1. LuAlO3 [P63/mmc]: MACE-MPA-0 (machine-learned potential) ΔE relative to R-3c -13.48 meV per atom
2. ZrNiSi2 [Pmn21], under biaxial strain of -0.75% in the (100) plane: DFT-PBEsol maximum first-shell bond length around zirconium 3.387 Å, ε_⊥ (normal to the (100) plane) 0.642 %
3. SbInSe2Te, nanosheet: DFT-PBE average nearest-neighbor distance ⟨d_NN⟩ 2.835 Å, vertical height h between the lowest and highest atoms 7.048 Å, unit cell dimension a 4.119 Å, cell parameter along the b axis 7.128 Å, average nearest-neighbor distance at the 3-coordinate In site 2.745 Å
4. In5Ga3Te3Se5 [Cm], uniaxially strained by -1% along [010]: PBE+D3(BJ) atomic volume 29.5 Å³ per atom
5. ZrSnHf2Si4O16 [Immm], under biaxial strain of -2.4% in the (001) plane: HSE06@PBE computed energy gap 4.21 eV
6. Al3B5N8 [Pm]: PBE+D3(BJ) computed direct gap E_g,dir 2.074 eV
7. Tl6SiGeF14 [Cmmm], +2.4% (100) biaxial strain, out-of-plane dimension fixed: DFT-r2SCAN (remark: doubtful) reciprocal of the direction-averaged inverse hole effective mass 1.234 mₑ
8. Pd3Sn2Sb2 [Cm]: PET-OMat-S (machine-learned potential) heat of formation -0.41 eV/atom
9. Sn2CSe6 [C222], pressure: 3 GPa: DFT-PBEsol maximum first-shell bond length around selenium 2.537 Å, ΔV/V_0 -9.190 %
10. damiaoite (PtIn2): RPBE frequency of the lowest Γ-point optical mode (negative values denote imaginary frequencies) 121.9 cm⁻¹
11. Cd2MgS3 [P3m1], under biaxial strain of +1.2% in the (0001) plane: DFT-PBEsol reciprocal of the direction-averaged inverse hole effective mass 0.394 mₑ, strain energy 2.112 meV per atom, mean in-plane stress (negative in compression) 1.207 GPa
12. HfZr3C3N [R3m], under biaxial strain of +0.8% in the (11-20) plane: PET-OMat-S (machine-learned potential) atomic volume 12.9 Å³ per atom
13. TaWO4 [P-6m2]: DFT-PBE (remark: doubtful: it includes the strain energy of another functional's geometry) heat of formation -2.06 eV/atom
14. ZrN [P63/mmc]: DFT (LDA) heat of formation -2.37 eV/atom [experiment: ZrN (B1, Fm-3m): formation enthalpy -365.5 kJ/mol]
15. CaTaBiO6 [F-43m], using the CaTaNbO6 cell parameters: DFT-PBEsol average nearest-neighbor distance ⟨d_NN⟩ 2.020 Å, average nearest-neighbor distance at the 6-coordinate Bi site 2.009 Å
16. FeMoAs2 [Pmn21], -4.5% (100) biaxial strain, out-of-plane dimension fixed: DFT-PBE magnetic moment 0.49 μB/atom
17. ZnHgSTe [Pmm2], sheared by +1.5% between the [100] and [001] axes: Stillinger-Weber (force field) strain energy 0.514 meV per atom, shear stress 0.414 GPa
18. Pb2HfZrO6 [R3m], under biaxial strain of -1.2% in the (11-20) plane: DFT-PBE strain energy 3.278 meV per atom, mean in-plane stress (negative in compression) -2.766 GPa
19. La2GaScO6 [P4/mmm], pressure: 10 GPa: DFT (LDA) atomic volume 11.4 Å³ per atom
20. LuAuSn [F-43m]: DFT-PBEsol (remark: without LO-TO splitting) highest Γ-point phonon frequency 153 cm⁻¹
21. CaSrZr2O6 [P4/mmm]: DFT-r2SCAN atomic volume 14.1 Å³ per atom
22. VReO4 [Cmcm]: PBE+U magnetic moment 0.00 μB/atom
23. Pt3NiSi4 [Pm]: PET-OMat-S (machine-learned potential) frequency of the lowest Γ-point optical mode (negative values denote imaginary frequencies) 41.81 cm⁻¹
24. MoSeTe [P63mc]: DFT (LDA) incompressibility 50 GPa
25. Si7Ge4Sn3 [Cm]: optB88-vdW reciprocal of the direction-averaged inverse hole effective mass 0.086 mₑ, Hill shear modulus 46.27 GPa, VRH-averaged elastic modulus E 110.9 GPa, Poisson's ratio (Hill) 0.198, hardness (Vickers, empirical estimate) 6.986 GPa
26. Ga2AlN3 [P3m1], pressure: 16 GPa: DFT-PBE computed energy gap 2.84 eV [experiment: Ga2AlN3 (alloy, P63mc): band gap 4.09 eV (film, photoluminescence peak)]
27. Ag2GaAlS4 [Fmm2]: SevenNet-l3i5+D3(BJ) (machine-learned potential) atomic volume 21.1 Å³ per atom
28. BiVS4 [P-6m2]: PBE+D3(BJ) magnetic moment 0.14 μB/atom
29. Hg6S3SeTe2 [P3m1]: Stillinger-Weber (force field) Hill shear modulus 17.03 GPa, VRH-averaged elastic modulus E 46.13 GPa, C11 72.67 GPa, C12 41.84 GPa, C13 40.43 GPa, C33 86.25 GPa
30. V2WTiO8 [Pm]: DFT-PBE atomic volume 10.7 Å³ per atom
31. CoSnSb2 [R3m]: DFT (LDA) ρ 6.564 g/cm³, average nearest-neighbor distance ⟨d_NN⟩ 2.503 Å, unit cell dimension a 4.182 Å, c-axis lattice parameter 21.11 Å, average nearest-neighbor distance at the 4-coordinate Co site 2.422 Å
32. HfZrPdAl [F-43m]: PET-OMat-S (machine-learned potential) frequency of the lowest Γ-point optical mode (negative values denote imaginary frequencies) 96.45 cm⁻¹